Simulation summary

wurtz-stannite GaCd2AgS4, -3% equibiaxial strain in (001) / PBEsol / conduction-band effective mass: 0.13 m0
SnCu2Zr in P6_3/mmc, -1.2% equibiaxial strain in (0001) / r²SCAN / a-axis length: 4.245 Å / unit-cell parameter c: 8.527 Å / crystal density: 8.412 g/cm3 / avg. NN distance rNN: 2.587 Å / shortest Cu–X distance (X in the first shell): 2.497 Å / longest center-to-vertex distance in the Cu coordination polyhedron: 3.021 Å
SnCr6Si in P3 / r²SCAN / E_form: 0.18 eV per atom
Bi2TiBa in Cmcm / revTPSS (remark: doubtful: it includes the strain energy of another functional's geometry) / E_form: -0.45 eV per atom
CdNiF6 in R-3, -1% uniaxial deformation along [0001] / r²SCAN / energy relative to the unstrained structure: 0.238 meV atom⁻¹ / uniaxial stress (+ tensile, − compressive): -0.558 GPa
SnCu2BaS4 in I222, P = 2 GPa / HSE06 / theoretical E_gap: 1.87 eV; vs experimental value: SnCu2BaS4 (phase not stated) at ambient pressure: band gap = 2.0 eV (approximate experimental value)
FePt5 in P4/mmm, spins 120° spiral / AM05 / average DOS within approximately ±0.4 eV of the Fermi level: 1.302 states/eV per atom / largest on-site spin moment: 2.814 μ_B / total energy with respect to the ferromagnetically initialised state: 95.52 meV per Fe atom
NiAg2Mn2O6 in R3, at 4 GPa / rMS-RPBEl / largest on-site spin moment: 2.753 μ_B
ε-TeI4, -2.4% equibiaxial strain in (001) / r2SCAN+D3(BJ) / atomic volume: 41.4 Å3/atom
Ni2Se3 in R-3 / r²SCAN / atomic volume: 17.4 Å3/atom
InCoGe in P4/nmm / MACE-MPA-0 (machine-learned potential) / G_VRH: 26.12 GPa / Young's modulus (Voigt–Reuss–Hill average): 69.92 GPa / C11: 122.2 GPa / C12: 54.36 GPa / C13: 44.21 GPa / C33: 120.3 GPa
Sn3Pd2Ni6Sb in Pmm2, +1% uniaxial deformation along [001], cell otherwise fixed / rMS-RPBEl / theoretical E_gap: 0.00 eV
Al3GaSbAs3 in P3m1, (0001) biaxial strain, ε∥ = +2.4%, ε⊥ = 0 / SCAN0 / theoretical direct band gap: 1.287 eV
alpha-tetrathiafulvalene (C6H4S4) in P21/c / PET-MAD-S 1.6+D3(BJ) (machine-learned potential) / atomic volume: 13.2 Å3/atom; vs experimental value: volume = 13.85 Å³/atom (98 K, diffraction)
BiTl4Cu4Cs4Sb3 in R3m / PET-OMat-S (machine-learned potential) / atomic volume: 35.0 Å3/atom
In3Cu2Y3 in P-62m / HISS / average DOS within approximately ±0.2 eV of the Fermi level: 0.459 states/eV per atom
Ga3Al2P4As in R3m / PET-OMAD-S (machine-learned potential) (remark: without LO-TO splitting) / highest optical phonon frequency at Γ: 444 cm-1
Sr2TeSeV4O16 in C2/m, +0.5% uniaxial deformation along [100] / r²SCAN / a-axis length: 16.90 Å / unit-cell parameter b: 5.714 Å / unit-cell parameter c: 8.616 Å / crystal density: 3.835 g/cm3 / avg. NN distance rNN: 1.806 Å / shortest O–X distance (X in the first shell): 1.646 Å
W3Co4Ag in P3m1 / PET-OMat-S (machine-learned potential) / atomic volume: 13.9 Å3/atom
AgInTe2 in P3m1, -1.6% biaxial strain in the (0001) plane / PBEsol / strain perpendicular to the (0001) plane: 1.349 %
Co6TiSi5 in Cmmm, P = 3 GPa / PBEsol / total magnetic moment per atom: 0.00 μB per atom
Hf3Mg5 in I4/mmm / PBEsol / average DOS within approximately ±0.2 eV of the Fermi level: 0.944 states/eV per atom
Pt2SnZrSe8 in P1, +2% equibiaxial strain in (001) / HSE06 / theoretical direct band gap: 1.515 eV
SnGaRh2Y in P4/nmm / MACE-MPA-0 (machine-learned potential) (remark: without LO-TO splitting) / highest optical phonon frequency at Γ: 256 cm-1